DFT results

Q: What does DFT (PBE) give for BGa₂InSb₄ in P3m1 (remark: without LO-TO splitting)?
A: The top zone-centre optical mode is 506 cm-1.

In the lab, PtS2 (P-3m1) shows a highest zone-centre phonon of 343 cm⁻¹ (film, Raman).
Task: estimate the GFN1-xTB (tight binding) result for platinum disulfide (PtS₂) in P-3m1 (remark: without LO-TO splitting).
Answer: top zone-centre optical mode 262 cm-1